Simulation summary

According to PBE+D3(BJ), neutral V_Zr (site 2 of 3) in ordered Ti0.25Zr0.75S0.25Se1.75 in P3m1 (pure-element reservoirs, 36-atom supercell) has an energy of formation of 7.33 eV.
At the DFT (PBE) level, the (100) surface of CoNiSi2 in P21 (13.2 Å film) shows an E_vac − EF of 4.93 eV.
According to SevenNet-l3i5 (machine-learned potential), neutral Ge_Nb in NbGe3 in Pm-3n (32-atom host supercell, Nb-rich regime) has an energy of formation of 1.46 eV.
At the DFT (PBEsol) level, the (0001) Rh2S3 surface in R-3c (slab thickness = 10.6 Å) shows an electron affinity of 4.91 eV.
According to HSEsol, the (11-20) ordered AlP0.5As0.5 surface in R3m (slab thickness = 9.9 Å) has a calculated band gap of 1.50 eV.
According to HSE06@PBE, ordered In0.5Al0.5N in R-3m has a calculated band gap of 2.74 eV. As measured, In0.5Al0.5N (alloy, wurtzite, P63mc) has an optical gap of 2.56 eV (film, sputtered on sapphire, degenerate n-type 10^20-10^21 cm-3, Burstein-Moss shifted).
At the MACE-MPA-0 (machine-learned potential) level, the (110) Fe2CoNi surface in P4/mmm (slab thickness = 4.1 Å) shows a surface energy of 1.94 J m⁻².
According to DFT (PBE), neutral V_Cs in vacancy-ordered double perovskite Cs2PtCl6 in Fm-3m (cell size N_atoms = 36) (remark: doubtful) has a net spin magnetisation per cell of 0.021 μ_B and a maximum spin magnetic moment on a single atom of 0.002 μ_B.
At the DFT (PBEsol) level, the (100) surface of BaLiTeF in P4/nmm (4.5 Å film) shows an ionization energy of 4.83 eV.
According to DFT (PBEsol), the (110) surface of Ti in Fm-3m (7.2 Å film) has an E_vac − EF of 3.38 eV. In the lab, Ti (P63/mmc) shows a work function of 4.16 eV (thermionic).
At the DFT (PBE) level, the (001) OsSbS surface in P21/c (slab thickness = 5.8 Å) shows an E_vac − EF of 4.61 eV.
According to DFT (PBE), AlIn5N6 in P31m has a calculated band gap of 0.31 eV.
At the DFT (PBEsol) level, In_Sn in PbSnF4 in C2221 (1/4 substitution) shows a maximum spin magnetic moment on a single atom of 0.139 μ_B.
According to r2SCAN meta-GGA, Mg substituting for Cu in CuGaS2 in Cm (under -1% of biaxial strain in the (10-10) plane, 25% Mg) has a density of states within about 0.4 eV of the Fermi energy of 0.184 states/eV per atom.
According to PBE+D3(BJ), neutral V_S in NbMoS2Se2 in P-6m2 (cell size N_atoms = 24) has a density of states within about 0.4 eV of the Fermi energy of 0.302 states/eV per atom.
At the DFT-LDA level, HfSbCl in P3m1 (remark: doubtful: it includes the strain energy of another functional's geometry) shows a heat of formation of -0.98 eV/atom.
According to B3LYP, luzonite-type In0.75Ga0.25As in P-43m has a calculated band gap of 0.91 eV. In the lab, In0.75Ga0.25As (alloy, F-43m) shows a band gap of 0.57 eV (13 K, photoluminescence).
According to DFT-LDA, neutral N_As (site 1 of 3) in B2NAs in Pm (cell size N_atoms = 24) has a density of states within about 0.4 eV of the Fermi energy of 0.161 states/eV per atom.
At the DFT-LDA level, neutral As_i in cubic BAs (cell size N_atoms = 54) (remark: doubtful) shows a net spin magnetisation per cell of 0.006 μ_B and a maximum spin magnetic moment on a single atom of 0.001 μ_B.
At the DFT (PBEsol) level, Cs2SnBrCl5 in I4mm shows a lattice parameter along the a axis of 7.421 Å, a lattice parameter c of 10.32 Å, a theoretical density of 3.749 g/cm^3, a mean distance to the closest neighbouring atom of 2.743 Å and a smallest interatomic separation of 2.445 Å.
At the DFT (PBEsol) level, P substituting for S (next to 1 Ta and 2 W) in a sheet of TaWMoS6 (1 in 30) shows an E_vac − EF of 5.81 eV.
At the EAM (force field) level, the (110) surface of W6Mo in C2/m (13.0 Å film) shows a surface energy of 2.82 J m⁻².
At the PBE+D3(BJ) level, a sheet of Ni3TeP3Cl3 in R3 (2 layers) shows a cleavage energy Ecl of 0.54 J m⁻².
According to DFT (PBEsol), a neutral C vacancy in tetragonal YC2 in I4/mmm (24-atom cell, C-rich) has an energy of formation of 0.49 eV.